Computed values

formula, space group, case, method, calculated bandgap energy [eV], measured
gallium nitride (GaN), -, -, PBEsol0, 3.4, band gap 3.4 eV (2H)
rutile hafnium oxide, -, -, DFT (PBEsol), 3.9, HfO2 (phase not stated): band gap 5.78 eV
tetragonal barium tetrafluorostannate, -, fixed PbSnF4 cell, HSE06@PBE, 4.2, -
CuMnO2, P-1, fixed NaMnO2 cell, r2SCAN meta-GGA, 0.0, -
WMoS2Se2, Cm, -, PBE0@PBE, 1.9, "WMoS2Se2 (alloy, P63/mmc): optical gap 1.74 eV (nanostructure, UV-Vis absorbance)"
MgZn2O3, I-4m2, -1.2% (001) biaxial strain, vdW-DF-C09, 1.5, "MgZn2O3 (alloy, P63mc): band gap 3.99 eV (film, optical transmission)"
η2-AlCu, C2/m, "+2.4% biaxial strain in the (001) plane, other dimensions held", PW91, 0.0, "unstrained AlCu (C2/m): band gap 0 eV (metallic, no gap)"
defect stannite zinc thiogallate, -, -, HSE06@PBE, 3.1, -